Q: What does HSE06 give for Co10 Fe1 Ni1 (space group Pmm2) (at p = 20 GPa)?
A: The volume is 10.4 Å³/atom.

Q: What does r2SCAN give for Al1 O4 W1 (space group Cmmm)?
A: The volume is 9.9 Å³/atom.
Experimentally, Al1 O4 W1 (C2/m) has a volume of 9.78 Å³/atom (diffraction).

Q: What does r2SCAN give for In3Ga4P4As3 (space group R3m) (-1.5% biaxial strain in the (0001) plane)?
A: The volume is 23.1 Å³/atom.

Task: estimate the PBEsol result for GdNbO4 (space group C2/c) (+2% biaxial strain in the (001) plane).
Answer: volume 12.7 Å³/atom

Q: What does r2SCAN+D3(BJ) give for CH6N3O4Re (space group P-1) (at 2 GPa)?
A: The volume is 9.2 Å³/atom.
When CH6N3O4Re (P-1) at ambient pressure is measured, the volume is 10.30 Å³/atom (100 K, diffraction).

Q: What does GAM give for Mg2 Ni2 Si3 (space group C2/m) (at p = 4 GPa)?
A: The volume is 12.9 Å³/atom.

Q: What does r2SCAN give for Au3 Cu1 La2 Sn4 (space group P-4m2) (-1.6% biaxial strain parallel to (110))?
A: The volume is 23.5 Å³/atom.

Q: What does PBEsol give for Cd1 Co3 O4 (space group R-3m)?
A: The volume is 10.1 Å³/atom.

Q: What does SG4 give for Co5 Ir1 Ta1 W1 (space group Amm2)?
A: The volume is 12.0 Å³/atom.

Q: What does r2SCAN give for ordered Hf0.5Zr0.25Ti0.25O2 (space group P-42m) (-1% biaxial strain parallel to (001))?
A: The volume is 10.6 Å³/atom.

Q: What does PET-OMat-S (machine-learned potential) give for Bi1 In4 P2 Sb1 (space group Pmm2)?
A: The volume is 32.1 Å³/atom.

Task: estimate the r2SCAN result for Au2 Nb3 (space group I4/mmm) (uniaxial [001] strain of -1.5%).
Answer: volume 17.6 Å³/atom
Experimentally, unstrained Au2 Nb3 (I4/mmm) has a volume of 17.34 Å³/atom (diffraction).